[MACE-MPA-0 (machine-learned potential)] Ce2N2Cl5 (Cmmm), at 3 GPa: volume per atom = 26 Å³/atom
[PET-OMAD-S+D3(BJ) (machine-learned potential)] C14H8Se2 (P21/c, no. 14), biaxial ε_∥ = +2%, (100) plane: volume per atom = 11 Å³/atom; vs experiment: unstrained C14H8Se2 (P21/c): volume = 12.07 Å³/atom (298 K, diffraction)
[PET-OMat-S (machine-learned potential)] TaRh5 (Cmmm): volume per atom = 15 Å³/atom
[SevenNet-0 (machine-learned potential)] LiNbO3-type MgTiO3, uniaxial strain ∥ [1-100]: +1.5%: volume per atom = 11 Å³/atom; vs experiment: unstrained MgTiO3 (R-3): volume = 10.26 Å³/atom (diffraction)
[GGA-PBEsol] ordered Hf0.75Ti0.25O2 (I-42m, no. 121): volume per atom = 11 Å³/atom
[PET-OMAD-S (machine-learned potential)] SrYAuSe3 (Cmcm, no. 63): volume per atom = 24 Å³/atom
[GGA-PBEsol] Mn2Hg2STe3 (R3m, no. 160) (remark: not the ground state): volume per atom = 30 Å³/atom
[r²SCAN] B19 VPt: volume per atom = 14 Å³/atom; vs experiment: VPt (P4/mmm): volume = 14.08 Å³/atom (diffraction)
[HSE06] Nb2VPt (P42/mmc), no spin: volume per atom = 16 Å³/atom
[r²SCAN+rVV10] V4Pd (Fmmm, no. 69), at 12 GPa: volume per atom = 13 Å³/atom
[PET-OMAD-S+D3(BJ) (machine-learned potential)] C2N2Te2 (P212121, no. 19), at 4 GPa (remark: doubtful: it relaxed to a cell whose proportions differ from the given one's by over 8%): volume per atom = 18 Å³/atom
[GGA-PBEsol] AgGaSTe (Ima2), at 4.5 GPa (remark: doubtful: two programs disagree under PBEsol): volume per atom = 21 Å³/atom